We ran PET-OMat-S (machine-learned potential) on LiRuGa2 [Fm-3m] and found that its ΔEf is -0.3 eV/atom. When Ga3ScAl2N6 [P31m, no. 157] is calculated with HSE06, the theoretical energy band gap is 4.1 eV. When unstrained HfSiO4 (amorphous) is measured, the band gap is 6.0 eV. We ran HSE06@PBE on hafnium(IV) silicate [P2, no. 3] (+1.5% shear strain between [001] and [010]) and found that its theoretical energy band gap is 6.5 eV. When In2Ga6Se5S3 [P3m1, no. 156] is calculated with PBE+D3, the theoretical energy band gap is 0.8 eV. As measured, unstrained InF3 (R-3c) has a volume of 15.19 Å³/atom (diffraction). We ran MACE-MPA-0 (machine-learned potential) on InF3 [Pm-3m] (-2.4% biaxial strain in the (001) plane) and found that its mean atomic volume is 18 Å³/atom. We ran TPSS on Ru2CuAl6 [C2/m, no. 12] (+4.5% shear strain between [010] and [100]) and found that its theoretical energy band gap is 0.0 eV. We ran r²SCAN on elemental cadmium [Fm-3m, no. 225] and found that its near-Fermi-level density of states (DOS, window half-width ≈ 0.2 eV) is 0.350 states/eV per atom, its c11 is 80.13 GPa, its c12 is 41.52 GPa and its c44 is -4.57 GPa. We ran optB88-vdW on HfGeSi4N8 [R3m, no. 160] (-3% biaxial strain in the (10-10) plane) and found that its electron effective mass is 0.38 mₑ. We ran PBEsol on IrPd2NiGe4 [Pm, no. 6] and found that its mean atomic volume is 15 Å³/atom. We ran MACE-MPA-0 (machine-learned potential) on KLaHf2O6 [P4/mmm, no. 123] and found that its isotropic shear modulus μ (Hill approximation) is 89.50 GPa, its VRH Young's modulus is 228.9 GPa, its c11 is 311.1 GPa, its c12 is 84.90 GPa, its c13 is 105.3 GPa and its c33 is 342.9 GPa. When a 2D sheet of InAlO3 (on the lattice of GaAlO3) is calculated with PBEsol+SOC, the electron effective mass is 0.55 mₑ. When YSc2B3N6 [C2, no. 5] is calculated with PBEsol, the ΔEf is -1.1 eV/atom. We ran LDA on AuCu2 [P-3m1, no. 164] and found that its near-Fermi-level density of states (DOS, window half-width ≈ 0.2 eV) is 0.299 states/eV per atom and its Fermi-surface average of vF is 10.63 10⁵ m/s. Experimentally, unstrained CaTiO3 (I4/mcm) has a volume of 11.76 Å³/atom (298 K, diffraction). We ran PET-OMAD-S (machine-learned potential) on tetragonal calcium titanium trioxide (-3% uniaxial strain along [110]) and found that its mean atomic volume is 11 Å³/atom. When Mn2Hg2S3Se [R3m, no. 160] is calculated with PBE (remark: not the ground state), the maximum local spin moment is 4.133 μB. When BaGd2B18 [P4/mmm, no. 123] is calculated with PBE+U, the mean atomic volume is 10 Å³/atom. We ran LDA on cadmium indium telluride [I-4, no. 82] (on the lattice of CdGa2Te4) (remark: doubtful) and found that its relative permittivity εr (electronic contribution, averaged over directions) is 12.44 and its directionally averaged long-wavelength refractive index is 3.527. Measurements on HGaO2 (Pnma) find a volume of 8.19 Å³/atom (diffraction). We ran PET-OMat-S (machine-learned potential) on beta-HGaO2 and found that its mean atomic volume is 8 Å³/atom. Experiment gives unstrained NbSe2 (P-6m2) a volume of 21.56 Å³/atom (diffraction). We ran PBE+D3(BJ) on 1T-niobium(IV) selenide (-1.5% biaxial strain in the (0001) plane) and found that its mean atomic volume is 20 Å³/atom. When MnFeNi2 [P4/mmm, no. 123] is calculated with PBEsol (remark: not the ground state; without LO-TO splitting), the highest-frequency Γ mode without LO–TO splitting is 311 cm⁻¹. When Mn3ZnC [Pm-3m, no. 221] (spins alternating (111) planes) is calculated with RPBE (remark: doubtful: it includes the strain energy of another functional's geometry), the energy relative to the FM-initialized state is 81.32 meV per Mn atom. When Ca2TiVO6 [P4/mmm] (on the lattice of Sr2TiVO6) is calculated with LDA, the net spin moment is 0.1 μB per atom. When CuCrOS [Pm] is calculated with PBEsol, the mean atomic volume is 13 Å³/atom. We ran PBE on GaAl2H9 [P-3m1, no. 164] and found that its a is 4.880 Å, its unit cell dimension c is 5.978 Å, its crystal density is 1.788 g/cm^3 and its mean nearest-neighbor separation is 1.724 Å. When W2Nb2Se7Te [Pm, no. 6] (+3% biaxial strain in the (001) plane) is calculated with PBE, the near-Fermi-level density of states (DOS, window half-width ≈ 0.4 eV) is 0.453 states/eV per atom. When IrCoSi2 [Pmn21, no. 31] is calculated with LDA, the near-Fermi-level density of states (DOS, window half-width ≈ 0.2 eV) is 0.417 states/eV per atom. When a sheet of InGaSe3 is calculated with PBE (remark: doubtful), the electron affinity is 5.8 eV. When Na2HgI4 [I-4, no. 82] (-1% biaxial strain in the (001) plane) is calculated with r²SCAN, the hole effective mass mh* harmonically averaged over directions is 1.030 mₑ. We ran LDA on Mg5ZnO6 [C2/m, no. 12] and found that its mean atomic volume is 9 Å³/atom. In the lab, MgCl2 (R-3m) shows a band gap of 7.5 eV (estimated from Cl K X-ray emission and absorption spectra). When anhydrous magnesium chloride [P-4m2, no. 115] is calculated with HSE06, the theoretical energy band gap is 6.3 eV. We ran PBE on manganese(IV) oxide [P42nm, no. 102] (at 8 GPa) and found that its electron effective mass is 1.35 mₑ. We ran PBEsol on KSc2AgO4 [C2/m, no. 12] (-1.5% uniaxial strain along [100]) and found that its strain energy Es is 0.250 meV per atom and its uniaxial stress (tension positive) is -0.101 GPa.